DFT results

Q: What does GW (G0W0@PBE) give for Mg3ZnO4 (Pm-3m, #221) ((001) in-plane biaxial strain of +1.6%)?
A: The calculated smallest direct gap is 4.912 eV.

Q: What does PET-OMAD-S (machine-learned potential) give for BiSb (bismuth antimonide) (R3m, #160)?
A: The volume is 32.2 Å³/atom.

Q: What does PBE+D3(BJ) give for LiAgF2 (R-3m, #166)?
A: The hole mass (harmonic mean over directions) is 1.108 m_e.

Task: estimate the SevenNet-0 (machine-learned potential) result for rhombohedral barium titanate (uniaxial strain ∥ [0001]: -1.5%).
Answer: energy relative to the unstrained cell 1.823 meV/atom and uniaxial stress, positive in tension -2.939 GPa

Q: What does DFT (PBE) give for Er4CoAs (P4/mcc, #124)?
A: The formation energy is -0.51 eV/atom.

Task: estimate the DFT (PBEsol) result for PbSn4Te5 (I4/mmm).
Answer: lattice constant a 4.473 Å, lattice constant c 31.59 Å, density 6.934 g/cm³ and mean distance to the nearest neighbour 3.140 Å

Task: estimate the DFT (PBEsol) result for Ge3Si (R3m, #160) ([0001], [11-20] shear strain component = +3.6%).
Answer: energy relative to the unstrained cell 4.221 meV/atom and shear stress 1.695 GPa

Q: What does DFT (PBEsol) give for smithsonite (zinc carbonate) (R-3c, #167) (uniaxial strain ∥ [1-100]: +1%)?
A: The volume is 9.3 Å³/atom.
When unstrained ZnCO3 (R-3c) is measured, the volume is 9.39 Å³/atom (diffraction).

Q: What does DFT (LDA) give for ZrSi2NbN4 (Cmmm, #65)?
A: The density of states within about 0.2 eV of the Fermi level is 0.391 states/eV per atom.

Task: estimate the PBE+D3(BJ) result for Nb2S2TeSe (R3m, #160).
Answer: calculated band gap 0.00 eV

Task: estimate the DFT (PBEsol) result for Sr2HfZrO6 (P4/mcc, #124).
Answer: electron effective mass 0.68 m_e

Q: What does PW91 give for Pb2TiNbO6 (P4/mmm) (-3% uniaxial strain along [110])?
A: The density of states within about 0.2 eV of the Fermi level is 0.249 states/eV per atom and the uniaxial stress, positive in tension is -5.258 GPa.